First-principles data

SiSn in Fm-3m, No. 225 was studied in LDA (remark: doubtful: the k-mesh, or the interpolation on it, may be too coarse), where its average DOS within approximately ±0.2 eV of the Fermi level equals 0.517 states/eV per atom and its mean Fermi velocity ⟨vF⟩ equals 12.98 10⁵ m/s.
alpha-Pd3Nb (on the lattice of NbAl3) was studied in PBE, where its average DOS within approximately ±0.2 eV of the Fermi level equals 0.553 states/eV per atom, its mean Fermi velocity ⟨vF⟩ equals 4.361 10⁵ m/s, its orientationally averaged unscreened plasma frequency equals 4.517 eV, its in-plane Drude plasma frequency equals 5.126 eV, its Drude plasma energy ħω_p along the c axis equals 2.944 eV and its ρ × λ (directional average) equals 12.01 10⁻¹⁶ Ω m².
Within PBE, Cd2SrSb2 in P-3m1, No. 164 (+2.25% biaxial strain in the (10-10) plane, other dimensions held) is found to have an average DOS within approximately ±0.2 eV of the Fermi level of 0.033 states/eV per atom, an E(ε) − E(0) of 7.250 meV per atom and an average in-plane stress (tensile positive) of 1.743 GPa.
Within LDA, Mn2SrAs2 in P-3m1, No. 164 (+2% biaxial strain in the (0001) plane) (remark: not the ground state) is found to have an average DOS within approximately ±0.2 eV of the Fermi level of 0.841 states/eV per atom, a spin polarization ratio near the Fermi energy of -9.54 % and a largest atomic spin magnetic moment of 2.289 μB. Measurements on unstrained Mn2SrAs2 (trigonal CaAl2Si2-type, P-3m1) find an ordered moment of 3.6 μB (for Mn, neutron diffraction).
Within optB88-vdW, MnLa2SiO6 in P4/mmm, No. 123 is found to have an average DOS within approximately ±0.2 eV of the Fermi level of 0.218 states/eV per atom, a spin polarization ratio near the Fermi energy of -70.06 % and a largest atomic spin magnetic moment of 2.945 μB.
Within PBE, Pb2CuO2Cl2 in I4/mmm is found to have an average DOS within approximately ±0.2 eV of the Fermi level of 0.146 states/eV per atom.
Within vdW-DF-cx, Sn8AuNi in C222, No. 21 is found to have an average DOS within approximately ±0.2 eV of the Fermi level of 0.415 states/eV per atom.
Within r2SCAN, delta-WN in P-6m2 is found to have an average DOS within approximately ±0.2 eV of the Fermi level of 0.494 states/eV per atom and a mean Fermi velocity ⟨vF⟩ of 7.287 10⁵ m/s.
Sn2S2SeTe in P3m1, No. 156 (-1% biaxial strain in the (0001) plane) was studied in r2SCAN+rVV10, where its average DOS within approximately ±0.2 eV of the Fermi level equals 0.216 states/eV per atom.
Within PBEsol, V2SeS in P-6m2, No. 187 is found to have an average DOS within approximately ±0.2 eV of the Fermi level of 0.856 states/eV per atom and a mean Fermi velocity ⟨vF⟩ of 3.079 10⁵ m/s.
Within PBEsol, ZrMoTi2Si4 in Pmmm is found to have an average DOS within approximately ±0.2 eV of the Fermi level of 0.557 states/eV per atom.
Within PBE, an atomically thin sheet of SnSTe (on the lattice of WSTe) is found to have an average DOS within approximately ±0.2 eV of the Fermi level of 0.472 states/eV per atom.